First-principles data

Calculations on Al2AsSb (No. 160) (-3% uniaxial strain along [0001]) with MACE-MPA-0 (machine-learned potential) yield a lowest zone-center optical phonon frequency (negative if imaginary) of 56.79 cm-1.
Calculations on In2AlGa3N6 (No. 157) (-1.5% uniaxial strain along [1-100]) with HSE06@PBE yield a computed min. direct gap of 2.364 eV.
With LDA, we obtain for wurtzite cadmium monoxide (No. 186) (+1% biaxial strain in the (11-20) plane) a computed energy band gap of 0.00 eV. Measurements on unstrained CdO (phase not stated) find a band gap of 0.84 eV (low-temperature data where available).
With r2SCAN, we obtain for Sn2HgMg2S5 (No. 139) (remark: doubtful: it includes the strain energy of another functional's geometry) a formation enthalpy of -0.81 eV per atom.
With SevenNet-0 (machine-learned potential), we obtain for CrB-type calcium monosilicide (No. 63) a cell volume per atom of 23.7 Å3/atom. Experimentally, it has a volume of 24.22 Å³/atom (diffraction).
Calculations on InNaO (P4/mmm) with revTPSS yield a computed energy band gap of 0.00 eV.
Calculations on Ca2Sb (I4/mmm) with r2SCAN yield a c44 of 27.80 GPa, a Poisson's ratio (Voigt–Reuss–Hill average) of 0.191, a polycrystalline longitudinal elastic wave velocity vl of 4.660 km s⁻¹, a transverse acoustic velocity vT in polycrystalline form of 2.881 km s⁻¹ and a Debye temperature from elastic wave velocities of 299.2 K.
With PBE, we obtain for cubic perovskite PbKCl3 a density ρ of 3.178 g/cc, a mean nearest-neighbour (NN) spacing of 3.081 Å, a length of lattice vector a of 5.690 Å and an average of the 6 shortest interatomic distances from the Pb site of 2.845 Å.
With PBEsol, we obtain for NaRbCO3 (No. 156) a computed min. direct gap of 2.962 eV.
With TPSS, we obtain for Ba3ZnTa2O9 (P-3m1) a computed energy band gap of 3.56 eV.
Calculations on ZnSiN2 (zinc silicon nitride) (No. 156) (+0.8% uniaxial strain along [1-100]) with PBEsol yield a lowest zone-center optical phonon frequency (negative if imaginary) of 161.4 cm-1.
With GFN1-xTB (tight binding), we obtain for 4H-SiC (P63mc) (-0.8% biaxial strain in the (0001) plane) a hole effective mass (harmonic mean over directions) of 1.028 m₀, an energy difference ΔE with respect to the unstrained lattice of 2.237 meV per atom and a mean in-plane normal stress in the tension-positive convention of -4.021 GPa. As measured, unstrained SiC (4H, P63mc) has a hole mass of 1 m_e (density-of-states).
With PBE, we obtain for bcc vanadium metal a density ρ of 6.281 g/cc, a mean nearest-neighbour (NN) spacing of 2.596 Å, a length of lattice vector a of 2.998 Å and an average of the 8 shortest interatomic distances from the V site of 2.596 Å. As measured, it has a density of 6.1 g/cm³ (293 K) and a = 3.028 Å (cI2).
With PBEsol, we obtain for Sc3InGa2N6 (Cm) (-1.5% biaxial strain in the (001) plane) a cell volume per atom of 10.6 Å3/atom.
Calculations on Al2GaMnMg2 (No. 12) with PBE yield a magnetic moment of 0.00 μB per atom.
Calculations on MoVS2Te2 (P3m1) with HSE06 yield a computed energy band gap of 0.00 eV.